Computed values

RPBE predicts that AlB2-type ZrB2 in P6/mmm has a volume of 10.4 Å³ per atom. Measurements on ZrB2 (P6/mmm) find a volume of 10.18 Å³/atom (diffraction).
PET-OMat-S (machine-learned potential) gives kotulskite (palladium monotelluride) in P6_3/mmc, No. 194 (ε_[0001] = -3.6%, uniaxial) a volume of 21.7 Å³ per atom. Experimentally, unstrained PdTe (P63/mmc) has a volume of 21.17 Å³/atom (diffraction).
PET-MAD-S 1.6 (machine-learned potential) predicts that β-LiAl in Fd-3m (at 15 GPa) has a volume of 12.7 Å³ per atom.
DFT-PBEsol gives indium triphosphide in R-3m, No. 166 a volume of 19.6 Å³ per atom. When it is measured, the volume is 19.79 Å³/atom (diffraction).
PET-OMAD-S (machine-learned potential) gives tetragonal calcium acetylide (ε_[110] = +1%, uniaxial) a volume of 15.5 Å³ per atom. Experiment gives unstrained CaC2 (P-1) a volume of 16.32 Å³/atom (diffraction).
PET-OMat-S (machine-learned potential) predicts that θ-tantalum mononitride (ε_[1-100] = +1.5%, uniaxial) has a volume of 11.1 Å³ per atom. Measurements on unstrained TaN (P-6m2) find a volume of 10.78 Å³/atom (diffraction).
MACE-MPA-0 (machine-learned potential) predicts that B1 niobium(IV) carbide (at 7.5 GPa) has a volume of 11.2 Å³ per atom. In the lab, NbC (Fm-3m) at ambient pressure shows a volume of 11.16 Å³/atom (diffraction).
EAM (force field) gives intermetallic AlAg in P3m1, No. 156 (remark: doubtful: it relaxed to a cell whose proportions differ from the given one's by over 8%) a volume of 16.9 Å³ per atom. As measured, AlAg (R-3m) has a volume of 17.18 Å³/atom (diffraction).
DFT (LDA) predicts that ScInN2 in P4/mmm (at 6 GPa) has a volume of 11.2 Å³ per atom.
AM05 gives α-tin in Fd-3m, No. 227 a volume of 35.3 Å³ per atom. Experimentally, it has a volume of 34.19 Å³/atom (diffraction).
PET-OMat-S (machine-learned potential) predicts that antifluorite Li2S in Fm-3m has a volume of 15.4 Å³ per atom. When it is measured, the volume is 15.62 Å³/atom (diffraction).
GFN1-xTB (tight binding) predicts that germanium carbide in R-3m, No. 166 (ε_[0001] = +1.2%, uniaxial) has a volume of 13.0 Å³ per atom.
DFT-PBEsol predicts that the yttrium aluminum nitride YAlN2 in P3m1, No. 156 (+2% biaxial strain parallel to (0001)) has a volume of 14.3 Å³ per atom.
DFT-PBE predicts that dolomite (C2CaMgO6) has a volume of 11.2 Å³ per atom. As measured, C2CaMgO6 (R-3) has a volume of 10.67 Å³/atom (297 K, diffraction).
PET-OMat-S (machine-learned potential) predicts that B19 MoPt has a volume of 15.4 Å³ per atom.
DFT-PBEsol gives hcp elemental silver (ε_[1-100] = +2%, uniaxial) a volume of 16.8 Å³ per atom. In the lab, unstrained Ag (P63/mmc) shows a volume of 17.81 Å³/atom (diffraction).